Calculated properties

* HfZnF6 (P-31c): OFR2 energy of formation -3.2 eV/atom
* Pb6S5Se (C2/m): mBEEF (remark: doubtful: it includes the strain energy of another functional's geometry) energy of formation -0.5 eV/atom
* Cu7Nb (Fm-3m): GGA-PBEsol energy of formation 0.2 eV/atom
* WRh3 (P63/mmc): HSE (remark: doubtful: it includes the strain energy of another functional's geometry) energy of formation -0.3 eV/atom
* A15 SnV3 (Pm-3n): RPA@r2SCAN energy of formation -0.2 eV/atom; vs observed: formation enthalpy = -66.9 kJ/mol (cubic, 298 K)
* Pd4FeNi4 (I4/mmm): SevenNet-0 (machine-learned potential) energy of formation 0.0 eV/atom
* Ga2Co2Ir2TiHf (P-4m2): LDA (remark: doubtful: it relaxed to a cell whose proportions differ from the given one's by over 8%) energy of formation -0.7 eV/atom
* Ti7Mo6 (R-3m): r²SCAN energy of formation 0.0 eV/atom
* Ca2ZrSnO6 (Pmm2): GGA-PBEsol energy of formation -2.7 eV/atom
* TiCa2O4 (I4/mmm): GGA-PBEsol energy of formation -3.2 eV/atom
* GaAg4Y (Cmmm): PET-OMat-S (machine-learned potential) energy of formation -0.2 eV/atom
* Hg4Se3S (Cc): PET-MAD-S 1.6+D3(BJ) (machine-learned potential) energy of formation -0.2 eV/atom
* Co2Ti5Ta (P-4m2): HSE energy of formation 0.1 eV/atom
* W4TiSi3C8 (P3m1): r²SCAN energy of formation 0.2 eV/atom
* Ru7Ni2 (Immm): r2SCAN+rVV10 (remark: doubtful: it includes the strain energy of another functional's geometry) energy of formation 0.1 eV/atom
* VPt3 (Pmmn): r²SCAN energy of formation -0.5 eV/atom; vs observed: VPt3 (I4/mmm): formation enthalpy = -110 kJ/mol (direct synthesis calorimetry at 1473 K)